1. AlMnNi2C in P4/mmm, #123: r²SCAN computed E_gap 0.00 eV
2. Na2PbSiSe4 in I-42m: HSE12s computed E_gap 2.65 eV
3. Mg2BeCd3Te6 in P3m1: DD-r²SCANH computed E_gap 2.31 eV
4. Au4InSn2Sb in Pmm2, #25: GGA-PBEsol computed E_gap 0.00 eV
5. Sr2SiCN4 in C2/m, #12, ε_biax = -1.6% in the (001) plane: HSE06@PBE computed E_gap 2.45 eV
6. urea phase IV (CH4N2O), at p = 0.5 GPa: RS-DDH computed E_gap 9.03 eV
7. C38H52N2O2 in P-1, #2: HSE06+D3 computed E_gap 2.76 eV
8. W2B in I4/mcm, #140, ε_[001] = -0.75%, uniaxial: GGA-PBEsol computed E_gap 0.00 eV [lab value: unstrained W2B (I4/mcm): band gap = 0 eV (a metal, no gap)]
9. Co3Al in P4/mmm, #123: HSE03 computed E_gap 0.00 eV
10. Cu2CaGeTe4 in I-4, #82: HSE computed E_gap 0.74 eV
11. PtGe in P63/mmc, #194: DFT-LDA computed E_gap 0.00 eV [lab value: PtGe (Pnma): band gap = 0 eV (a metal, no gap)]
12. LuScCu2O2Se2 in P4mm, -4.5% uniaxial strain along [110]: RS-DDH computed E_gap 2.05 eV